Calculated properties

BEEF-vdW run on Cd4SnGeO8 (C2/m), neutral Ge interstitial, 28-atom cell, from the pure elements (remark: doubtful: it includes the strain energy of another functional's geometry) finished: formation enthalpy = 2.31 eV
r²SCAN run on NaVO2F2 (P21, No. 4), substitutional K impurity at the Na site (K_Na), sublattice concentration 1/4 finished: unit cell dimension a = 6.465 angstrom, b-axis length = 3.545 angstrom, c-axis length = 7.301 angstrom, average bond length at the dopant site (6 nearest neighbors) = 2.570 angstrom, volume change per atom = 4.846 %
vdW-DF3-opt2 run on SrCa3Ge2O8 (Amm2, No. 38) (remark: doubtful: it includes the strain energy of another functional's geometry) finished: mixing energy relative to Ca2GeO4 and Sr2GeO4 in the I4/mmm structure = 9.348 meV per atom
HSE run on Pb4CdS5(010) slab (Immm, No. 71), d_slab = 11.7 Å finished: calculated VBM–CBM gap = 1.75 eV
GGA-PBEsol run on TiNi5Cu2(100) slab (I4/mmm, No. 139), d_slab = 3.6 Å finished: E_surf = 2.43 J/m²
AM05 run on Cd2SnPbAs2Sb2 (C2, No. 5) finished: near-Fermi-level density of states (DOS, window half-width ≈ 0.4 eV) = 0.151 states/eV per atom, mixing energy relative to CdSnAsSb and CdPbAsSb in the I212121 structure = -0.171 meV per atom
HSE run on Hf4TiC2N3(001) slab (Immm, No. 71), d_slab = 7.9 Å (remark: doubtful: it includes the strain energy of another functional's geometry) finished: E_surf = 4.19 J/m²
HSE run on Ca3IrAl3Si2, (10-10)-cut slab, roughly 12 angstroms thick, using the ordered phase's crystallographic axes, outermost calcium atoms replaced by barium finished: calculated VBM–CBM gap = 0.00 eV
HSE run on La4AlSbSe2 (P2/m, No. 10) finished: mean atomic volume = 31.1 A^3/atom
HSE run on Ga3AlBAs5(010) slab (Cm, No. 8), d_slab = 3.9 Å finished: ionization potential = 5.79 eV
optB88-vdW run on RuCu2Al6(11-20) slab (P-3m1, No. 164), d_slab = 8.1 Å finished: E_vac − EF = 4.54 eV
r2SCAN+SOC run on Nb2B3(001) slab (Cmcm, No. 63), d_slab = 7.8 Å (remark: doubtful: it includes the strain energy of another functional's geometry) finished: E_surf = 3.11 J/m²
HISS run on Tl2ZnF4(100) slab (I4/mmm, No. 139), d_slab = 4.1 Å finished: ionization potential = 7.87 eV
GGA-PBEsol run on NbIrCo (P63/mmc, No. 194) finished: mean atomic volume = 13.6 A^3/atom
GGA-PBEsol run on In3Ga5P6As2 (R3m, No. 160) finished: calculated largest energy gap near the Fermi level = 0.245 eV, calculated ε(lowest unoccupied) − ε(highest occupied) = 0.245 eV
r²SCAN run on Sr3CaIrO6 (R-3c), S substituting for O, 1 in 24 finished: substitutional energy = 2.40 eV
HSE run on Cr2Ag2SbS6(010) slab (C2/m, No. 12), d_slab = 10.7 Å finished: E_surf = 0.49 J/m²
GGA-PBEsol run on sinoite (disilicon dinitride oxide) finished: median optical excitation energy = 10.47 eV
HSE run on B2 TiRu (Pm-3m, No. 221), substitutional Mo impurity at the Ti site (Mo_Ti), sublattice concentration 1/16 finished: near-Fermi-level density of states (DOS, window half-width ≈ 0.4 eV) = 0.236 states/eV per atom
r2SCAN+SOC run on In4P2AsSb (Cm), Ge substituting for As (site 2 of 2), 1 in 6 (remark: doubtful: it includes the strain energy of another functional's geometry) finished: substitutional energy = 1.16 eV
GGA-PBEsol run on InGa3Se3S, neutral Se-site vacancy (V_Se) (next to 1 Ga and 2 In) in a sheet, 32-site supercell (remark: doubtful) finished: ionization potential = 5.57 eV
SOGGA run on Ba3Zn4Ge2 (C2/m), (010) surface, 8.8 Å film finished: E_vac − EF = 2.64 eV
HSE06+D3 run on CaMgP2Se6 (R3, No. 146), nanosheet, number of layers: 2 finished: calculated direct band gap = 3.163 eV
GGA-PBEsol run on ZnSnO3 (zinc metastannate) (Pnc2, No. 30) finished: bulk elastic modulus = 173 GPa
revTPSS run on WPt3Ag2 (P4/mmm, No. 123) finished: mean atomic volume = 15.6 A^3/atom
GGA-PBEsol run on Ti5In6(001) slab (Immm, No. 71), d_slab = 6.6 Å finished: near-Fermi-level density of states (DOS, window half-width ≈ 0.2 eV) = 1.385 states/eV per atom
GGA-PBEsol run on Cs2Y2S3Te (P3m1, No. 156) finished: mean atomic volume = 30.0 A^3/atom
GGA-PBEsol run on Mn3Ge (P63/mmc, No. 194) finished: magnetic moment per atom = 1.10 μ_B/atom [experimental value: Mn3Ge (D0_22, I4/mmm): saturation moment per atom = 0.23 μB (298 K, composition Mn3.4Ge)]
HLE16 run on PbFe2HfO6 (Amm2), H substituting for O (next to 1 Fe and 1 Hf), 16.7% H (remark: not the ground state; doubtful) finished: calculated largest energy gap near the Fermi level = 1.271 eV
GGA-PBEsol run on FeB4 (Pnnm) finished: unit cell dimension a = 4.470 angstrom, b-axis length = 5.265 angstrom, c-axis length = 2.990 angstrom [experimental value: a = 4.579, b = 5.298, c = 2.999 Å (diffraction, on the paper's own axes)]
HISS+SOC run on Pb5CdS6 (C2/m), (100) surface, 10.1 Å film finished: conduction band minimum below the vacuum level = 4.41 eV
PET-OMAD-S (machine-learned potential) run on NbMo (P4/nmm) finished: mean atomic volume = 16.3 A^3/atom